- ordered Sc₀.₂₅Al₀.₇₅N (Cm, monoclinic): DFT-PBEsol atomic volume 11 Å3/atom
- hcp scandium: DFT-PBEsol atomic volume 24 Å3/atom; vs measured: volume 24.81 Å³/atom (diffraction)
- Ta₂WN₃ (P6̄, hexagonal): MACE-MPA-0 (machine-learned potential) atomic volume 11 Å3/atom
- B19 MoPt: DFT-PBE atomic volume 15 Å3/atom
- zinc monoxide (ZnO) (F4̄3m, cubic): DFT-PBE atomic volume 12 Å3/atom; vs measured: ZnO (P63mc): volume 11.90 Å³/atom (293 K, diffraction)
- HgZn₂SeTe₂ (I4̄m2, tetragonal): DFT-PBE atomic volume 31 Å3/atom
- boron nitride (BN) (P6₃/mmc, hexagonal): DFT-PBEsol atomic volume 5 Å3/atom; vs measured: BN (F-43m): volume 5.91 Å³/atom (diffraction)
- NbSiAs (P4/nmm, tetragonal), external pressure of 2 GPa: PET-OMat-S (machine-learned potential) atomic volume 16 Å3/atom; vs measured: NbSiAs (P4/nmm) at ambient pressure: volume 16.04 Å³/atom (diffraction)
- BaCd (Pm3̄m, cubic): DFT-r2SCAN atomic volume 38 Å3/atom
- D022 TiAl3 (I4/mmm): DFT-r2SCAN atomic volume 16 Å3/atom
- anatase titanium(IV) oxide: PET-OMAD-S (machine-learned potential) atomic volume 11 Å3/atom; vs measured: volume 11.36 Å³/atom (diffraction)
- SrHgO₂ (R3̄m, rhombohedral), under biaxial strain of -0.75% in the (0001) plane: DFT-r2SCAN atomic volume 20 Å3/atom; vs measured: unstrained SrHgO2 (P3221): volume 20.14 Å³/atom (diffraction)
- cubic strontium difluoride (Fm3̄m, cubic), under biaxial strain of -1.6% in the (001) plane: DFT (LDA) atomic volume 15 Å3/atom; vs measured: unstrained SrF2 (Fm-3m): volume 15.54 Å³/atom (diffraction)
- NaSrP (P6̄2m, hexagonal): rev-vdW-DF2 atomic volume 25 Å3/atom
- α-Sn (Fd-3m), at 1 GPa: DFT-PBEsol atomic volume 34 Å3/atom; vs measured: Sn (Fd-3m) at ambient pressure: volume 34.19 Å³/atom (diffraction)
- LaPb₃ (Pm3̄m, cubic), external pressure of 2 GPa: DFT-PBEsol atomic volume 28 Å3/atom; vs measured: LaPb3 (Pm-3m) at ambient pressure: volume 29.52 Å³/atom (diffraction)
- AlBAs₂ (P4̄m2, tetragonal), uniaxial strain ε = +0.5% along [100]: MACE-MPA-0 (machine-learned potential) atomic volume 19 Å3/atom
- HfVMoC₂ (R3m, rhombohedral): DFT-PBEsol atomic volume 12 Å3/atom
- Ta₂MoN₃ (P6̄m2, hexagonal): DFT-r2SCAN atomic volume 11 Å3/atom
- CdZnSe2 (P-4m2), at 6 GPa: PBEsol+D3 atomic volume 22 Å3/atom
- 3R-silver gallate: DFT (LDA) atomic volume 12 Å3/atom; vs measured: AgGaO2 (Pna21): volume 13.59 Å³/atom (293 K, diffraction)
- 3C-carborundum (F4̄3m, cubic), uniaxial strain ε = -3% along [001]: DFT (LDA) atomic volume 10 Å3/atom; vs measured: unstrained SiC (F-43m): volume 10.35 Å³/atom (diffraction)
- indium monophosphide (InP), uniaxial strain ε = -2.4% along [110]: DFT-PBE atomic volume 26 Å3/atom; vs measured: unstrained InP (F-43m): volume 25.03 Å³/atom (diffraction)
- C15 LaMg₂: DFT-PBE atomic volume 28 Å3/atom; vs measured: volume 28.27 Å³/atom (diffraction)
- nickel monoboride (NiB) (Cmcm, orthorhombic), external pressure of 6 GPa: PET-OMat-S (machine-learned potential) atomic volume 8 Å3/atom; vs measured: NiB (Cmcm) at ambient pressure: volume 8.02 Å³/atom (diffraction)
- GaAl₂P₂As (P3m1, trigonal), under biaxial strain of +1% in the (0001) plane: DFT-PBEsol atomic volume 21 Å3/atom
- beta-cobalt monoaluminide, under biaxial strain of +1.5% in the (111) plane: DFT-r2SCAN atomic volume 12 Å3/atom
- YAlN2 (P3m1), -1% biaxial strain in the (0001) plane: DFT (LDA) atomic volume 14 Å3/atom
- LaNi₂P₂ (I4/mmm, tetragonal): DFT (LDA) atomic volume 15 Å3/atom; vs measured: volume 15.47 Å³/atom (diffraction)
- ordered RbI₀.₂₅Cl₀.₇₅ (Pm3̄m, cubic): DFT-PBE atomic volume 42 Å3/atom
- Ti₂RuMo (P4/mmm, tetragonal): DFT-PBEsol atomic volume 15 Å3/atom
- bcc vanadium metal, external pressure of 8 GPa: DFT (LDA) atomic volume 12 Å3/atom; vs measured: V (Im-3m) at ambient pressure: volume 13.85 Å³/atom (300 K, diffraction)